First-principles data

Compound	Symmetry	System	observed	Functional	Remark	Result
TiGeSiO6	P2	-3% uniaxial strain along [010]	-	GLLB-SC	doubtful	m<sub>h</sub>* (harmonic average over directions) 3.482 m_0
H-LaBO<sub>3</sub>	-	uniaxially strained by -2% along [001]	-	PBE+D3	-	m<sub>h</sub>* (harmonic average over directions) 1.418 m_0; E<sub>strained</sub> − E<sub>unstrained</sub> 1.059 meV per atom; uniaxial stress (+ tensile, − compressive) -1.274 GPa
rhombohedral BaFe<sub>2</sub>ZrO<sub>6</sub>	R3, no. 146	-	-	GGA-PBEsol	-	m<sub>h</sub>* (harmonic average over directions) 2.766 m_0; maximum local spin moment 3.642 Bohr magnetons
orthorhombic HfZr<sub>3</sub>Se<sub>8</sub>	Amm2, no. 38	-	-	r²SCAN	-	m<sub>h</sub>* (harmonic average over directions) 0.314 m_0
orthorhombic SnGe<sub>2</sub>O<sub>6</sub>	C222, no. 21	-	-	GGA-PBE	doubtful	m<sub>h</sub>* (harmonic average over directions) 3.733 m_0
ScTaO4	Cmc21	-	-	GGA-PBE	doubtful	m<sub>h</sub>* (harmonic average over directions) 1.488 m_0
tetragonal BaPbHf<sub>2</sub>O<sub>6</sub>	P4/mmm, no. 123	biaxially strained by +0.75% in the (110) plane	-	GGA-PBEsol	doubtful	m<sub>h</sub>* (harmonic average over directions) 1.504 m_0
tetragonal CaCu<sub>2</sub>O<sub>4</sub>	I4<sub>1</sub>/a, no. 88	(001) in-plane biaxial strain of -4.5%, no out-of-plane cell relaxation	-	BLYP+D3	doubtful	m<sub>h</sub>* (harmonic average over directions) 3.354 m_0
alpha-Si<sub>3</sub>N<sub>4</sub>	-	biaxially strained by +0.5% in the (0001) plane	-	GFN1-xTB (tight binding)	doubtful	m<sub>h</sub>* (harmonic average over directions) 2.506 m_0
tetragonal HfZr<sub>3</sub>O<sub>8</sub>	I-42m, no. 121	-	-	r²SCAN	doubtful	m<sub>h</sub>* (harmonic average over directions) 1.299 m_0
tetragonal Sr<sub>2</sub>HfTiO<sub>6</sub>	I4/m, no. 87	-	-	GGA-PBEsol	doubtful	m<sub>h</sub>* (harmonic average over directions) 1.909 m_0
orthorhombic ZnGeN2	Pna21	+3% biaxial strain in the (001) plane	-	GGA-PBE	-	m<sub>h</sub>* (harmonic average over directions) 0.381 m_0
tetragonal Pb<sub>2</sub>ZrSnO<sub>6</sub>	P4/mmm, no. 123	-	-	r2SCAN+rVV10	doubtful	m<sub>h</sub>* (harmonic average over directions) 1.623 m_0
Sn2SiGeO8	Immm	-	-	LDA	-	m<sub>h</sub>* (harmonic average over directions) 1.380 m_0
AlB4P5	Fmm2	-	-	LDA	doubtful: the gap is so narrow that the bands may be inverted	m<sub>h</sub>* (harmonic average over directions) 0.544 m_0
monoclinic InGaSTe	Pm, no. 6	biaxially strained by +1.6% in the (001) plane	-	GGA-PBE	doubtful	m<sub>h</sub>* (harmonic average over directions) 1.134 m_0
GeSiO4	C2	-	-	PBE+D3(BJ)	doubtful	m<sub>h</sub>* (harmonic average over directions) 8.771 m_0
3R-WS<sub>2</sub>	-	biaxially strained by -1.2% in the (0001) plane	WS2 (single-layer 2H, P63/mmc): hole mass = 0.45 m_e (monolayer, doped, 85 K, ARPES)	vdW-DF-C09	-	m<sub>h</sub>* (harmonic average over directions) 0.658 m_0; E<sub>strained</sub> − E<sub>unstrained</sub> 4.873 meV per atom; direction-averaged in-plane stress σ<sub>ip</sub> (positive for tension) -3.818 GPa
monoclinic Zr<sub>2</sub>TiGeO<sub>8</sub>	Cm, no. 8	-	-	GLLB-SC	doubtful	m<sub>h</sub>* (harmonic average over directions) 8.221 m_0
brookite TiO2	Pbca	+1.6% biaxial strain in the (010) plane	unstrained TiO2 (anatase, I41/amd): hole mass = 0.8 m_e	GFN1-xTB (tight binding)	-	m<sub>h</sub>* (harmonic average over directions) 3.824 m_0; E<sub>strained</sub> − E<sub>unstrained</sub> 3.659 meV per atom; direction-averaged in-plane stress σ<sub>ip</sub> (positive for tension) 3.737 GPa
Li2MnO2F	Cc	+2% biaxial strain in the (001) plane, other dimensions held	-	GGA-PBEsol	-	m<sub>h</sub>* (harmonic average over directions) 1.544 m_0; maximum local spin moment 3.614 Bohr magnetons; E<sub>strained</sub> − E<sub>unstrained</sub> 4.167 meV per atom; direction-averaged in-plane stress σ<sub>ip</sub> (positive for tension) 4.354 GPa
10H-SiC	P3m1, no. 156	uniaxially strained by -2% along [0001]	SiC (6H, P63mc): hole mass = 1 m_e (p-type, Hall measurements)	GFN1-xTB (tight binding)	-	m<sub>h</sub>* (harmonic average over directions) 0.741 m_0; E<sub>strained</sub> − E<sub>unstrained</sub> 6.140 meV per atom; uniaxial stress (+ tensile, − compressive) -8.760 GPa
tetragonal ZrHfO<sub>4</sub>	I-4m2, no. 119	-	-	r²SCAN	doubtful	m<sub>h</sub>* (harmonic average over directions) 1.138 m_0
monoclinic Mg<sub>6</sub>SeTe<sub>5</sub>	Cm, no. 8	-	-	PBE+D3	-	m<sub>h</sub>* (harmonic average over directions) 0.443 m_0
SrPbSn2O6	I-42m	-1% uniaxial strain along [110]	-	GGA-PBE	-	m<sub>h</sub>* (harmonic average over directions) 1.421 m_0; E<sub>strained</sub> − E<sub>unstrained</sub> 0.871 meV per atom; uniaxial stress (+ tensile, − compressive) -1.911 GPa
cubic AlN	F-43m, no. 216	3 GPa	-	GGA-PBEsol	doubtful	m<sub>h</sub>* (harmonic average over directions) 0.665 m_0
cubic Ca<sub>4</sub>Te<sub>3</sub>Se	Pm-3m, no. 221	-	-	mBJ	-	m<sub>h</sub>* (harmonic average over directions) 0.394 m_0
hexagonal Sr<sub>2</sub>Br<sub>3</sub>I	P-6m2, no. 187	biaxially strained by +2.25% in the (10-10) plane	-	LDA	-	m<sub>h</sub>* (harmonic average over directions) 2.370 m_0; E<sub>strained</sub> − E<sub>unstrained</sub> 6.225 meV per atom; direction-averaged in-plane stress σ<sub>ip</sub> (positive for tension) 0.976 GPa
monoclinic GeSi<sub>2</sub>N<sub>4</sub>	Pm, no. 6	-	-	GFN1-xTB (tight binding)	-	m<sub>h</sub>* (harmonic average over directions) 1.974 m_0
YScInN3	P3m1	+3.6% shear strain between [11-20] and [0001]	-	r²SCAN	doubtful	m<sub>h</sub>* (harmonic average over directions) 0.524 m_0
Cs2HgS2O6	R-3m	-	-	revPBE	doubtful: it relaxed to a cell whose proportions differ from the given one's by over 8%	m<sub>h</sub>* (harmonic average over directions) 8.890 m_0
Sr2MnO4	I4/mmm	+2.25% shear strain between [100] and [001]	-	LDA	doubtful	m<sub>h</sub>* (harmonic average over directions) 2.909 m_0